HSE06 defect energies in mass action gives 4H-SiC, doped with 10^20.2 cm⁻³ Al, grown at 2000 °C with anion share 1 a log10 of the holes per cm³ of 19.21, a log10 of the compensating charge per cm³ of 17.4 and a supersaturation of 0.103 eV.
r²SCAN predicts that Hf6Hg4C5 (R-3m) has a formation energy of -0.77 eV/atom.
r²SCAN predicts that YCuSn (P63/mmc) has a volume of 21.9 Å³/atom.
r²SCAN predicts that MgCs₂F₄ (I4/mmm) has a formation energy of -3.34 eV/atom.
As measured, TaON (P21/c) has a volume of 10.66 Å³/atom (diffraction). r2SCAN+D4 predicts that tantalum oxynitride (R3̄m) has a volume of 11.8 Å³/atom.
HSE06 gives ordered Ba₀.₅Ca₀.₅Te (R3̄m) a theoretical band gap of 2.15 eV.
r2SCAN+rVV10 gives the (10-12) surface of Sr3SbBO3 (P63/mmc) a surface energy of 0.99 J/m2.
r2SCAN+rVV10 gives orthorhombic potassium magnesium chloride a hole self-trapping energy of 0.81 eV, a depth of the self-trapped hole's level of 2.46 eV and a hole hopping barrier of 0.21 eV.
PBEsol predicts that Os₃ReB₄ (P6̄m2) has a formation energy of -0.28 eV/atom.
r²SCAN gives LaPdIn (P-62m) a volume of 24.2 Å³/atom.
r²SCAN gives the (100) facet of bowieite (rhodium(III) sulfide) an ionization potential of 5.25 eV.
r2SCAN predicts that GaAs with a GaSb content of 50% and beryllium doping of 10^19.65 cm⁻³, for a growth temperature of 700 °C and an anion share of 0.73 (remark: in holes, at the solubility limit) has a log10 of the doping limit per cm³ of 20.50.
r²SCAN predicts that interstitial hydrogen in AlErB₄ (Cmmm) (remark: 4f moments left out) has a binding energy of one added H atom of -1.37 eV, a volume that one added H atom takes up of 2.7 Å³ and a change of the cell's net moment with one H atom added of 0.00 μB.
r²SCAN predicts that Si: silicon with 1 C, 1 O and 2 Si added, structure 06d617 has an energy from the start of -0.41 eV.
HSE (33% exact exchange) with PBEsol spin-orbit shift predicts that ZnTe with 10^19.1 lithium dopant atoms per cubic centimetre, synthesized at 800 °C with the anion share set to 0.9 has an acceptor level of 0.0447 eV.
PBE gives MoAlB MAB phase (Cmcm) a magnetic moment of 0.00 μB/atom.
PBEsol gives WS2: monolayer WS2 with 1 O and 2 H added, and 2 W removed, structure f2b846 an energy from the start of -1.54 eV.
r²SCAN predicts that BaZn4O5 (Cmmm) has a formation energy of -1.83 eV/atom.
r²SCAN gives Sm4Mg3Co2 (P2/m) (remark: 4f moments left out; the magnetic order is undecided) a magnetic moment of 0.00 μB/atom.
HSE06 predicts that CdNa₂O₂ (I4/mmm) has a theoretical least direct gap of 2.87 eV.
LDA predicts that Pb in Ir at 400 °C and −0.5 GPa (remark: positive pressure is hydrostatic tension) has a solute-vacancy binding energy of 0.669 eV, a solute's relaxation volume of 6.96 Å³, an attempt frequency of 2.07 THz and a log10 of the solute's D in cm²/s of -28.37.
r²SCAN predicts that potassium strontium vanadate (Pnma) has an electronic permittivity by r2SCAN of 3.17.
PBE gives CrV (P4/nmm) a magnetic moment of 0.00 μB/atom.
r²SCAN gives Ru₃Zr₂Sb₂ (R3m) a theoretical least direct gap of 0.98 eV.